First-principles data

[DFT-PBEsol] LaCa₃Te₄ (space group Cmmm, No. 65): average DOS within approximately ±0.2 eV of the Fermi level = 0.294 states/eV per atom
[DFT-HSE06] Cr₈WTaHf₂ (space group P4̄m2, No. 115): computed E_gap = 0.00 eV
[DFT-PBEsol] Cu₃V₄LuO₁₂ (space group Im3̄, No. 204) (remark: doubtful): Hill shear modulus = 116.2 GPa, Hill-averaged Young's modulus = 301.3 GPa, C11 = 443.8 GPa, C12 = 147.6 GPa, C44 = 98.79 GPa, Hill-averaged Poisson ratio = 0.296
[DFT-PBEsol] Al₂ScYN₄ (space group R3m, No. 160): average volume per atom = 10.5 Å³/atom
[DFT (LDA)] BaCa2NP (space group P4/mmm), at 6 GPa: average volume per atom = 21.3 Å³/atom
[DFT-PBEsol] Al₂Hg₂FeMn₃ (space group Fmmm, No. 69), lattice parameters set to Mn₃FeZn₂Al₂ values: average distance from each atom to its closest neighbor = 2.586 Å, mean Hg-site bond distance (CN = 12) = 2.610 Å
[DFT-r2SCAN] SrHg₄As₂ (space group R3̄m, No. 166), -1.6% uniaxial deformation along [112̄0]: average DOS within approximately ±0.2 eV of the Fermi level = 0.289 states/eV per atom, uniaxial stress (tension positive) = -0.328 GPa
[DFT-PBEsol] TaNO (space group C2/m), +0.75% shear strain between [100] and [010]: computed minimum direct energy gap = 2.405 eV; vs observed: unstrained TaNO (C2/m): smallest direct gap 2.59 eV (powder, optical)
[DFT-r2SCAN] Pb₃SnCs₄Br₁₂ (space group I4/m, No. 87): average volume per atom = 40.4 Å³/atom
[rSCAN] Ni₂TaZrGe₄ (space group P4mm, No. 99): average DOS within approximately ±0.2 eV of the Fermi level = 0.745 states/eV per atom
[DFT-r2SCAN] W₅Ge₃ (space group I4/mcm, No. 140): average DOS within approximately ±0.4 eV of the Fermi level = 0.580 states/eV per atom
[DFT-PBEsol] FeTi2S4 (space group Fd-3m), at 6 GPa: a = 9.686 Å, density = 4.090 g/cm^3, average distance from each atom to its closest neighbor = 2.210 Å, d_min(Fe–first shell) = 2.134 Å, maximum first-shell Fe–neighbour separation r_max = 2.134 Å, (V − V0)/V0 = -5.241 %; vs observed: FeTi2S4 (heideite, C2/m) at ambient pressure: density 3.95 g/cm³
[DFT-r2SCAN] GaCoKF₆ (space group P312, No. 149): ΔHf = -2.71 eV per atom
[DFT-PBEsol] Rh₄ZrMg₂Ge (space group P4/mmm, No. 123): computed E_gap = 0.00 eV
[DFT-PBEsol] Hg₂PbTe₃ (space group P3̄m1, No. 164): K0 = 53 GPa
[LAK] InGaO3 (space group Cmc21), +1% biaxial strain in the (010) plane: computed minimum direct energy gap = 2.532 eV; vs observed: unstrained InGaO3 (β-Ga2O3 type, C2/m): band gap 3.3 eV (approximate)
[DFT (LDA)] C₇H₆P₂ (space group P2₁, No. 4) (remark: doubtful): harmonic mean of the directional hole effective masses = 5.053 m0
[rVV10] Te₂AsPCl₂ (space group Cm, No. 8): electron effective mass = 0.24 m0
[r2SCAN+rVV10] PtV₂Zr₂Se₁₀ (space group P3m1, No. 156), lattice parameters set to Zr₂Sn₂PtSe₁₀ values: average distance from each atom to its closest neighbor = 2.618 Å, mean V-site bond distance (CN = 6) = 2.584 Å
[SevenNet-0 (machine-learned potential)] CdSnPb₂Te₄ (space group R3̄m, No. 166): C44 = 21.45 GPa, Hill-averaged Poisson ratio = 0.322, aggregate compressional wave velocity VP = 2.919 km/s, aggregate shear-wave velocity VS = 1.494 km/s, Debye temperature from elastic constants = 155.4 K
[r2SCANh] BaTi2O5 (space group C2/m), at 12 GPa: computed E_gap = 3.09 eV; vs observed: BaTi2O5 (C2): optical gap 3.4 eV (roughly, at an unstated temperature, from the optical absorption edge, on a single crystal)
[DFT-PBEsol] Ni₂CeP₂ (space group I4/mmm, No. 139): a = 3.888 Å, unit-cell parameter c = 9.378 Å, density = 7.484 g/cm^3, average distance from each atom to its closest neighbor = 2.413 Å
[DFT-HSE06] Al₃CuNb₂ (space group R3̄m, No. 166) (remark: without LO-TO splitting): highest optical phonon frequency at Γ = 541 cm-1
[DFT-r2SCAN] ZnMg₃CsPAs₂ (space group Pmm2, No. 25): maximum first-shell Zn–neighbour separation r_max = 3.205 Å